DFT results

InAl2P2Sb in Cm
functional: PBEsol
computed bandgap energy: 0.97 eV

trigonal TiHf2Pb3O9 in P3m1, trigonal
functional: HSE06
computed bandgap energy: 4.01 eV

K2HgBr3Cl in Cm
functional: DD-r²SCANH
computed bandgap energy: 4.49 eV

ZnHg3Se4 in Amm2
functional: HSE06
computed bandgap energy: 0.43 eV

tetragonal In2Ba3O6 in I4/mmm, tetragonal, +4.5% shear strain between [110] and [001]
functional: HSE06
computed bandgap energy: 2.15 eV
experiment: unstrained In2Ba3O6 (tetragonal, I4/mmm): band gap = 2.8 eV (powder)

TiZr2MoN4 in P3m1, on the lattice of TiNb2MoN4
functional: HSE06
computed bandgap energy: 0.00 eV

trigonal Mo2TaS2Se4 in P3m1, trigonal
functional: HISS+SOC
computed bandgap energy: 0.00 eV

ScNbRh4 in F-43m
functional: HSE06
computed bandgap energy: 0.00 eV

trigonal VZr5C6 in P-3m1, trigonal
functional: PBEsol
computed bandgap energy: 0.00 eV

tetragonal Al4Ga3P7 in I-4m2, tetragonal, on the lattice of Ga3Al4As7
functional: PBEsol
computed bandgap energy: 1.48 eV

Ni6Ga4AlSi in I4/mmm
functional: r²SCAN
computed bandgap energy: 0.00 eV

orthorhombic In2Al2PAsSb2 in Fmm2, orthorhombic
functional: TPSS
computed bandgap energy: 0.38 eV